First-principles data

Within DFT (r2SCAN), monoclinic BaSrPuN3 in C2/c is found to have an average volume per atom of 19.7 Å3/atom.
Within DFT (r2SCAN), Hf6PdSe2 in P-62m is found to have an average volume per atom of 19.4 Å3/atom.
Within DFT (r2SCAN), orthorhombic Y2Co5B2 in Cmcm is found to have an average volume per atom of 12.3 Å3/atom.
trigonal Rb3AgCr2O8 in P-3m1 was studied in DFT (r2SCAN), where its average volume per atom equals 17.0 Å3/atom.
K4NpTa3O12 in Im-3m was studied in DFT (r2SCAN), where its average volume per atom equals 13.4 Å3/atom.
Within DFT (r2SCAN), tetragonal LaRhPdSbAs in P4/nmm is found to have an average volume per atom of 20.7 Å3/atom.
orthorhombic tantalum dioxybromide (TaO2Br) in Cmcm was studied in r2SCAN+rVV10, where its average volume per atom equals 17.1 Å3/atom.
Within DFT (r2SCAN), Sc2BiSe in R3m is found to have an average volume per atom of 23.7 Å3/atom.
monoclinic EuGdAl3O7 in P2_1 was studied in DFT (r2SCAN), where its average volume per atom equals 13.0 Å3/atom.
Within r2SCAN+rVV10, monoclinic C6H7NO3S in P2_1/c is found to have an average volume per atom of 9.2 Å3/atom. In experiments on C6H7NO3S (P21/c), the volume is 9.46 Å³/atom (120 K, diffraction).
hexagonal RhPtSn in P6_3/mmc was studied in DFT (r2SCAN), where its average volume per atom equals 16.3 Å3/atom.
Within DFT (r2SCAN), CaMg2Ge2 in I4/mmm is found to have an average volume per atom of 22.1 Å3/atom.
tetragonal LaMnSb2 in P4/nmm was studied in r2SCAN+rVV10, where its average volume per atom equals 26.4 Å3/atom.
Within r2SCAN+U, monoclinic GaUCl5 in C2/c is found to have an average volume per atom of 33.8 Å3/atom.
monoclinic HfZr2NiPd3As4 in Pm was studied in DFT (r2SCAN), where its average volume per atom equals 17.7 Å3/atom.
Within r2SCAN+rVV10, monoclinic MgGa2I8 in C2/m is found to have an average volume per atom of 39.2 Å3/atom.
Within DFT (r2SCAN), orthorhombic Zr6In5Ga in Immm is found to have an average volume per atom of 21.4 Å3/atom.
orthorhombic NdNiIn4 in Cmcm was studied in DFT (r2SCAN), where its average volume per atom equals 22.4 Å3/atom.
orthorhombic Pd5In in Cmmm was studied in DFT (r2SCAN), where its average volume per atom equals 15.6 Å3/atom.
orthorhombic Y2Al3Si in Pmm2 was studied in DFT (r2SCAN), where its average volume per atom equals 21.1 Å3/atom.
Within r2SCAN+U, monoclinic lithium chromium pyrophosphate (LiCrP2O7) in P2_1 is found to have an average volume per atom of 11.4 Å3/atom. In experiments on it, the volume is 11.38 Å³/atom (296 K, diffraction).
tetragonal BaPtSnSi2 in I4mm was studied in DFT (r2SCAN), where its average volume per atom equals 22.3 Å3/atom.
CsKCd2Sb2 in P-3m1 was studied in r2SCAN+rVV10, where its average volume per atom equals 36.5 Å3/atom.
KO2 in Immm was studied in DFT (r2SCAN), where its average volume per atom equals 16.8 Å3/atom. Experimentally, KO2 (I4/mmm) has a volume of 18.16 Å³/atom (diffraction).